Q: What does r²SCAN+D3 give for O'3-NaNiO2 in C2/m?
A: The total magnetic moment per atom is 0.25 μB per atom.

Task: estimate the LDA result for CoS2 in Pa-3.
Answer: calculated band gap 0.00 eV
When it is measured, the band gap is 0 eV (a metal, no gap).

Task: estimate the r2SCAN result for hexagonal TaB2.
Answer: atomization energy per atom 7.42 eV per atom
In the lab, TaB2 (P6/mmm) shows a cohesive energy of 7.37 eV per atom (hexagonal, atomization energy from thermochemical data at 298 K).

Task: estimate the rev-vdW-DF2 result for 1T-SnS2 (remark: without LO-TO splitting).
Answer: top zone-centre optical mode 327 cm^-1
Experimentally, it has a highest zone-centre phonon of 339 cm⁻¹ (single crystal, room-temperature far-infrared reflectivity).

Q: What does r²SCAN+rVV10 give for monazite-type PbCrO4?
A: The volume per atom is 14.3 Å³/atom.
Experimentally, it has a volume of 14.67 Å³/atom (diffraction).

Q: What does PBE0 give for CaB6 in Pm-3m?
A: The calculated band gap is 1.05 eV.
In the lab, CaB6 (Pm-3m) shows a band gap of 1.15 eV (cubic hexaboride, single crystal, ARPES combined with RIXS and x-ray absorption).

Q: What does PBE give for zero-dimensional perovskite Cs4PbBr6 (remark: the highest of several in any direction)?
A: The long-wavelength LO phonon frequency ω_LO is 119 cm^-1.

Task: estimate the PET-OMAD, Reuss's bound at 300 K, on a structure that the potential relaxed and DFT didn't result for K2Mg(CO3)2 in R-3m.
Answer: bulk modulus 39 GPa
In the lab, it shows a bulk modulus of 57 GPa (single crystal, synchrotron single-crystal XRD in a diamond-anvil cell).

Task: estimate the PBE+U result for PdCrO2 delafossite.
Answer: elastic stiffness coefficient c33 481 GPa, elastic stiffness coefficient c44 46.5 GPa and elastic stiffness coefficient c66 66.9 GPa

Task: estimate the vdW-DF3-opt2 result for CaZn2 in Imma.
Answer: E_form -0.34 eV per atom
Experimentally, it has a formation enthalpy of -22.5 kcal/mol (298 K).

Task: estimate the LAK result for C15 ScIr2 in Fd-3m.
Answer: E_form -0.83 eV per atom
As measured, it has a formation enthalpy of -198.9 kJ/mol (powder, direct synthesis calorimetry).

Q: What does PBE+D3 give for Bi2Ge3O9 in P63/m?
A: The isotropic shear modulus is 31.3 GPa, the Young's modulus (isotropic average) is 77.3 GPa, the aggregate Poisson's ratio is 0.233, the elastic stiffness coefficient c11 is 101 GPa, the elastic stiffness coefficient c12 is 19.4 GPa and the elastic stiffness coefficient c13 is 30.0 GPa.

Q: What does optB88-vdW give for cubic GaMo4S8?
A: The μ_spin(Mo) is 0.16 Bohr magnetons.

Task: estimate the MS2 result for CoB in Pnma.
Answer: μ_spin(Co) 0.37 Bohr magnetons

Task: estimate the PBE result for CuV2S4 in Fd-3m.
Answer: E_form -0.78 eV per atom

Q: What does LDA give for Cs2Hg3S4 in Ibam?
A: The unit-cell parameter a is 6.193 Å, the b-axis length is 11.402 Å and the c-axis length is 13.888 Å.
In the lab, it shows a = 6.278, b = 11.601, c = 14.431 Å (293 K, diffraction, on the paper's own axes).